compound & symmetry & case & experiment & method & remark & result \\
\hline
SnSi7 & Pm & +0.75% biaxial strain in the (100) plane & - & HSE03 & - & computed E$_{gap}$ 0.37 eV \\
HgZnS2 & P63mc & - & - & GGA-PBEsol & without LO-TO splitting & highest optical phonon frequency at Γ 330 cm-1 \\
ZrSnTe4 & P2/m & - & - & optB88-vdW & - & computed E$_{gap}$ 0.00 eV \\
fluorite-type cobalt disilicide & Fm-3m & (001)-plane biaxial strain: +0.8% & - & r²SCAN & - & electronic density of states near the Fermi level (within about 0.2 eV) 0.323 states/eV per atom; average band velocity magnitude at E$_F$ 7.896 10⁵ m/s \\
InVP2Cl2 & Cm & - & - & DFT-LDA & doubtful & V/N 22.5 Å³/atom \\
rhombohedral K$_3$NaCrCl$_6$ & R-3m & at 2 gigapascals & - & DFT-LDA & - & V/N 24.2 Å³/atom \\
monoclinic GeSi$_2$N$_4$ & Pm & (100)-plane biaxial strain: +0.5% & - & GGA-PBEsol & - & d$_{max}$ from Si to its first coordination shell 1.775 Å; strain component in the direction normal to (100) -0.401 % \\
δ′-dititanium nitride & I4$_1$/amd & (001)-plane biaxial strain: +1.6% & unstrained Ti2N (I41/amd): volume = 12.58 Å³/atom (diffraction) & GGA-PBE & - & V/N 13.0 Å³/atom \\
GaAlO3 & R3c & +1.6% biaxial strain in the (0001) plane & - & WC & - & directionally averaged hole effective mass (harmonic mean) 1.809 m0; strain-induced change in total energy 7.088 meV atom⁻¹; avg. in-plane stress (+ = tension) 7.874 GPa \\
orthorhombic W$_2$MoO$_9$ & Cmmm & uniaxially strained by +1% along [100] & - & PET-OMat-S (machine-learned potential) & - & V/N 15.6 Å³/atom \\
tetragonal PNbS$_4$ & I-4 & - & - & MACE-MPA-0 (machine-learned potential) & - & V/N 26.7 Å³/atom \\
hexagonal PrHg$_2$ & P6/mmm & under +1.2% shear between [1-100] and [0001] & - & SCAN & not the ground state; doubtful: it relaxed to a cell whose proportions differ from the given one's by over 8% & electronic density of states near the Fermi level (within about 0.2 eV) 1.130 states/eV per atom; average band velocity magnitude at E$_F$ 2.639 10⁵ m/s; spin polarisation near the Fermi level 64.76 %; largest local magnetic moment (spin contribution) 2.219 Bohr magnetons; strain-induced change in total energy -5.897 meV atom⁻¹; σ$_{shear}$ 0.227 GPa \\